Calculated properties

Compound & Symmetry & Method & Result & experiment \\
\hline
PmMn2O6 & P-31m & DFT (r2SCAN) & shear modulus 56 GPa; Young's modulus 150 GPa & - \\
chalcopyrite CdGeAs2 & I-42d & HSE06+D3 & computed least direct gap 0.71 eV; computed band gap with spin-orbit coupling 0.65 eV; density 5.74 g/cm³; energy above competing phases -11 meV/atom & band gap = 0.57 eV, density = 5.58 g/cm³ (single crystal, 298 K) \\